DFT results

According to PBEsol, anduoite (ruthenium diarsenide) has a crystal density of 8.380 g/cm³, an average distance from each atom to its closest neighbor of 2.434 angstrom, a lattice parameter a of 5.431 angstrom, a unit-cell parameter b of 6.171 angstrom, a cell length c of 2.967 angstrom and a mean distance d_avg of the 4 nearest atoms from the As site of 2.467 angstrom. As measured, it has a density of 8.364 g/cm³ (loellingite, 298 K) and a = 5.41, b = 6.17 Å (on the paper's own axes).
According to PBE, ordered PbSi0.5Ge1.5 in P3m1 has a crystal density of 6.440 g/cm³, an average distance from each atom to its closest neighbor of 2.614 angstrom, a lattice parameter a of 4.017 angstrom, a cell length c of 24.37 angstrom and a mean distance d_avg of the 4 nearest atoms from the Pb site of 3.097 angstrom.